First-principles data

Within HSE06@PBE, zinc blende SiGe(1 1 0) (H-terminated 15.7 Å slab) is found to have a calculated band-gap energy of 1.43 eV. In the lab, Si0.5Ge0.5 (alloy, amorphous) shows an optical gap of 1.43 eV (film, hydrogenated a-Si,Ge:H, about 50 at.% Ge, magnetron sputtered, Tauc plot).

Within hybrid DFT (HSE06), TaNbPN (P1) (remark: doubtful: it includes the strain energy of another functional's geometry) is found to have an energy of mixing ΔE_mix (reference states: TaNbP2 and TaNbN2, both in space group Imm2) of 377.2 meV per atom.

The (010) surface of TaNbO5 (P21/m) (9.6 Å film) was studied in DFT (PBE), where its ionization energy equals 6.14 eV.

Within HSE03, the (11-20) surface of CdZnSeTe (P3m1) (8.7 Å film) is found to have a calculated band-gap energy of 2.12 eV.

Within DFT (PBE), CoNiGeSi(0 1 0) (Pmc21) (slab thickness = 5.9 Å) is found to have an average distance from each atom to its closest neighbor of 2.268 Å, a slab thickness d between the centres of the outermost atoms of 4.546 Å and a shortest interatomic distance d_min of 2.233 Å.

Within SevenNet-l3i5 (machine-learned potential), TaWGeSi3(0 1 0) (Amm2) (slab thickness = 6.9 Å) is found to have a surface energy of 1.39 J m-2.

Within HSEsol, vanadium at the Hf position in a sheet of HfSTe (+2% in-plane biaxial strain, 25% V doping) (remark: doubtful: the moment doesn't fit the electron count, so bands are partly filled on this k-mesh) is found to have a calculated widest band gap in the vicinity of the Fermi level of 0.738 eV, a calculated gap between the highest occupied and lowest unoccupied levels of 0.000 eV, a net spin magnetization integrated over the cell of 2 Bohr magnetons and a largest atomic spin magnetic moment of 2.216 Bohr magnetons.

Within DFT (PBE), orthorhombic chromium arsenide(0 1 0) (slab thickness = 7.2 Å) is found to have a magnetization M of 1.36 μB/atom.

In2Sc2Cd2O7N (R3m) (far pair) was studied in DFT (PBEsol), where its length of lattice vector a equals 6.928 Å, its cell parameter along the c axis equals 27.77 Å and its d_min(N–N) equals 4.499 Å.

Within r2SCAN+rVV10, MgO (magnesia) is found to have a length of lattice vector a of 4.195 Å. Experiment gives MgO (Fm-3m) a = 4.203 Å (face-centred cubic).

A neutral Se-on-Hg antisite (site 2 of 3) in Hg3Zn2SeTe4 (Cm) (30-atom cell, from the pure elements) was studied in DFT (PBEsol), where its formation enthalpy equals 1.46 eV.

Within DFT (PBEsol), TiVO4(1 0 0) (I-4m2) (slab thickness = 5.6 Å) is found to have an electron work function of 4.70 eV.

A sheet of β-PbO (Pbcm) (2 layers) was studied in rVV10 (remark: doubtful: the k-points may have missed a band edge, or a crossing of bands), where its electron affinity χ equals 2.63 eV.

L12 Fe3Pt(1 1 1) (slab thickness = 6.4 Å) was studied in DFT (PBE) (remark: doubtful), where its near-EF spin polarization equals -73.18 %.

Within DFT (LDA), Hg2AsI(11-20) (R3m) (slab thickness = 8.9 Å) is found to have an ionization energy of 5.36 eV.

SrCo2As2 (I4/mmm) was studied in DFT (PBE), where its length of lattice vector a equals 3.978 Å and its cell parameter along the c axis equals 11.63 Å. Experimentally, SrCo2As2 (I4/mmm) has a = 3.947, c = 11.801 Å (295 K, laboratory powder X-ray diffraction).

Within DFT (PBEsol), NiO (nickel(II) oxide) (R-3m) is found to have a largest atomic spin magnetic moment of 1.297 Bohr magnetons. As measured, it has an ordered moment of 2 μB (rhombohedral, for Ni, neutron diffraction).

Within vdW-DF-C09, Sr2TiTaO6 (P4/mmm) is found to have a density of states within about 0.4 eV of the Fermi energy of 0.198 states/eV per atom.

NiAl5(0 0 1) (P2/m) (slab thickness = 19.4 Å) was studied in PET-OMat-S (machine-learned potential) (remark: doubtful: the cells may differ in a second way, such as a distortion that only some of them made, so their differences needn't come from the stated change), where its surface energy equals 0.69 J m-2.

Within DFT (PBEsol), O_N (site 2 of 4) in YSc4GaN6 (P2/m) (1 out of 12) is found to have a substitutional energy of -3.27 eV.

HfSnO4(0 1 0) (Cmmm) (slab thickness = 10.2 Å) was studied in DFT (LDA), where its electron affinity χ equals 6.03 eV.

A 2D slab of Hf2ZrS6 (C2/m) (1-layer slab) was studied in HSE06@PBE, where its ionization energy equals 6.91 eV.

Within SCAN, Mg4TeSe3(11-20) (R3m) (slab thickness = 4.3 Å) is found to have an electron affinity χ of 3.04 eV.

Within DFT (LDA), neutral V_As in As2Si3O9 (P63/m) (28 atoms per supercell, pure elements as reference) (remark: doubtful: it includes the strain energy of another functional's geometry) is found to have a formation enthalpy of 8.36 eV.